First-principles data

crystal; symmetry; system; theory; remark; result; measured
SnSb; P6/mmm; 1 + 1 superlattice; revPBE; -; density of states within about 0.4 eV of the Fermi level 0.567 states/eV per atom; -
Bi₂SSe₂; -; sheet, two monolayers in the same orientation, selenium above sulfur; PBE+D3(BJ); -; "lattice constant a 4.079 Å; mean distance to the nearest neighbour 2.874 Å; height between the outermost atoms 16.26 Å; spacing of the two layers' centres 9.419 Å"; -
Al2SbAs; P-4m2; 1 + 1 superlattice; RPBE; -; mean electron mass 0.12 electron masses; -
WTe₂; -; sheet, bilayer, 0° twist, Te atop Te; rev-vdW-DF2; -; "lattice constant a 3.546 Å; mean distance to the nearest neighbour 2.741 Å; height between the outermost atoms 11.50 Å; spacing of the two layers' centres 7.853 Å"; -
LiCuClBr; No. 6; 1:1 superlattice; GGA-PBEsol; doubtful; hole mass (harmonic mean over directions) 1.059 m_e; -
Bi₂ScAlO₆; No. 146; 2:2 superlattice; LAK; doubtful: it includes the strain energy of another functional's geometry; energy of formation -2.4 eV per atom; -
Li₂CuHgSb₂; No. 156; 4:4 superlattice; PBEsol+D3(BJ); -; theoretical band gap 0.0 eV; -
InTe; -; sheet, bilayer, 0° twist, Te atop Te; DFT-LDA; -; binding energy of the two layers 0.101 J/m²; -
MgVAs2; P63/mmc; -; GGA-PBEsol; doubtful: it includes the strain energy of another functional's geometry; energy of formation -0.4 eV per atom; -
Al2AsP; Pmmn; 4 + 4 superlattice; SCAN; -; density of states within about 0.4 eV of the Fermi level 0.268 states/eV per atom; -
marcasite-type FeSe2; Pnnm; -; GW (G₀W₀@PBE); -; theoretical band gap 0.6 eV; band gap = 0.9 eV
Co₂Zn₂O₂TeSe; No. 156; 1:1 superlattice; GGA-PBEsol; -; "density 6.131 g/cm³; mean distance to the nearest neighbour 2.083 Å; lattice constant a 3.513 Å; lattice constant c 12.35 Å; mean distance from Te to its 4 nearest neighbours 2.584 Å; mean distance from Se to its 4 nearest neighbours 2.367 Å"; -
MnFePtNi; No. 99; -; GGA-PBEsol; -; theoretical band gap 0.0 eV; -
NaLiClI; R3m; -; PW91; doubtful: it includes the strain energy of another functional's geometry; energy of formation -1.6 eV per atom; -
CdSiSeTe2; -; sheet; rev-vdW-DF2; -; "lattice constant a 3.819 Å; mean distance to the nearest neighbour 2.778 Å; height between the outermost atoms 6.888 Å"; -
WO₂; -; sheet, parallel-stacked bilayer with O in the hollow position; PBE0@PBE; -; theoretical band gap 2.7 eV; -
C15 CaAl2; Fd-3m; -; r2SCAN+rVV10; -; density of states within about 0.4 eV of the Fermi level 0.444 states/eV per atom; -
PtPdSiGe; Pc; 2 + 2 superlattice; SCAN; doubtful: it includes the strain energy of another functional's geometry; energy of formation -0.6 eV per atom; -
PtS₂; -; sheet; HSE06@PBE; -; ionization potential 7.0 eV; -
InSe; -; sheet; HSE06@PBE; -; electron affinity 4.1 eV; -
AlSb; -; -; GGA-PBE; -; bulk modulus 50 GPa; bulk modulus = 58.2 GPa
L10 NiPd; P4/mmm; 1 + 1 superlattice; GGA-PBE; -; energy of formation 0.0 eV per atom; -
TiVCN; No. 123; -; GGA-PBEsol; -; energy of formation -1.1 eV per atom; -
2H-CuGaO₂; -; -; LAK; -; theoretical band gap 1.5 eV; CuGaO2 (delafossite): optical gap = 3.6 eV (direct absorption edge)
Cs₂Pb₂Br₃Cl₃; No. 166; 2:2 superlattice; GGA-PBEsol; -; energy of formation -1.5 eV per atom; -
LaYO₃; No. 156; 1:1 superlattice; GGA-PBEsol; -; highest zone-centre vibration of the computed cell 492.2 cm⁻¹; -
Fe₄NiPtB₆; No. 12; 2:2 superlattice; MACE-MPA-0 (machine-learned potential); -; volume 8 Å³ per atom; -
ZrTe2; -; sheet, two layers, turned 180°, Te over a deeper Te; PBE+D3(BJ); -; theoretical band gap 0.0 eV; -
GeBi₂SeTe₃; -; sheet, two monolayers in the same orientation, selenium above tellurium; rVV10; doubtful; work function 4.2 eV; -
Ni₂SeS; No. 187; 3:3 superlattice; GGA-PBE; -; "density 6.557 g/cm³; mean distance to the nearest neighbour 2.437 Å; lattice constant a 3.567 Å; lattice constant c 15.75 Å; mean distance from S to its 6 nearest neighbours 2.415 Å; mean distance from Se to its 6 nearest neighbours 2.470 Å"; -
PdNiTe₂Se₂; No. 3; 2:2 superlattice; PET-OMat-S (machine-learned potential); -; "shear modulus (Hill average) 22.11 GPa; Young's modulus (Hill average) 57.85 GPa"; -
Ta₂MoWCN; No. 10; 2:2 superlattice; SCAN; -; density of states within about 0.4 eV of the Fermi level 0.443 states/eV per atom; -